{"compound": "V2TiTaN4", "space_group": "Pmm2", "method": "PBEsol", "formation energy [eV per atom]": -1.4}
{"compound": "Al2Ag2MgSr", "space_group": "C2/m", "method": "SOGGA", "density of states within about 0.4 eV of the Fermi level [states/eV per atom]": 0.412}
{"compound": "TaTiBa2O6", "space_group": "Fm-3m", "method": "HSE06", "bulk modulus [GPa]": 183}
{"compound": "W4Zr3HfN4", "space_group": "I4mm", "method": "MACE-MPA-0 (machine-learned potential)", "remark": "without LO-TO splitting", "highest zone-center phonon frequency [cm⁻¹]": 523}
{"compound": "CdTi4SnC2", "space_group": "P-6m2", "method": "r2SCAN", "density [g/cm³]": 6.220, "mean distance to the nearest neighbour [Å]": 2.342, "lattice constant a [Å]": 3.129, "lattice constant c [Å]": 14.07, "mean distance from the Cd site to its 12 nearest neighbours [Å]": 3.090}
{"compound": "SnNi3", "space_group": "Pm-3m", "system": "with the lattice vectors of Ni3Ga", "method": "PBEsol+SOC", "density of states within about 0.2 eV of the Fermi level [states/eV per atom]": 0.578, "largest spin moment on one atom [μB]": 0.000}
{"compound": "InKO2", "space_group": "P6_3/mmc", "method": "PET-OMAD-S (machine-learned potential)", "remark": "without LO-TO splitting", "highest zone-center phonon frequency [cm⁻¹]": 491}
{"compound": "CaSrGe2Se4", "space_group": "P2/m", "system": "(001) plane strained biaxially by -1.2%", "method": "r2SCAN", "lattice constant a [Å]": 7.136, "lattice constant b [Å]": 4.118, "lattice constant c [Å]": 7.297, "density [g/cm³]": 4.822, "mean distance to the nearest neighbour [Å]": 2.889, "shortest distance from Ca to its first shell of neighbours [Å]": 2.974}
{"compound": "rock-salt TiC", "space_group": "Fm-3m", "system": "+1% uniaxial strain along [110]", "method": "MEAM (force field)", "energy relative to the unstrained cell [meV/atom]": 1.175, "uniaxial stress, positive in tension [GPa]": 3.457}
{"compound": "V5Ti", "space_group": "P2/m", "method": "WC", "calculated band gap [eV]": 0.0}
{"compound": "GaAgGeSe4", "space_group": "I-4", "method": "SG4", "calculated band gap [eV]": 1.1, "lab value": "Ag0.5Ga0.5Ge0.5Se2 (alloy, I-42d): band gap = 1.85 eV (optical absorption)"}
{"compound": "B2 InNi", "method": "LDA", "volume [Å³ per atom]": 14}
{"compound": "Sn2TeS2", "space_group": "C2/m", "method": "rVV10", "formation energy [eV per atom]": -0.4}
{"compound": "InLuY2Mg2", "space_group": "P-3m1", "method": "rev-vdW-DF2", "calculated band gap [eV]": 0.0}
{"compound": "tetragonal zircon VBiO4", "space_group": "I4_1/amd", "system": "(001) plane strained biaxially by +2.25%", "method": "HISS", "lowest optical phonon at the zone centre (negative if imaginary) [cm⁻¹]": -55.03}
{"compound": "CuAu-ordered InAgSe2", "space_group": "P-4m2", "method": "HSE06", "mean electron effective mass [electron masses]": 0.09}